formula, symmetry, case, functional, remark, volume [A^3/atom], measured
Mn (elemental manganese), Fm3̄m, at 6 GPa, PBE, doubtful, 10.6, "Mn (I-43m) at ambient pressure: volume 12.21 Å³/atom (298 K, diffraction)"
27R-carborundum, -, under uniaxial strain of +2% in the [11̄00] direction, PBEsol, -, 10.5, "unstrained SiC (27-layer polytype, R3m): volume 10.34 Å³/atom (diffraction)"
IrPtGe2, Pmc21, -, MACE-MPA-0 (machine-learned potential), -, 16.3, -
tantalum niobium oxide (TaNbO₄), Cmmm, -, AM05, -, 11.7, -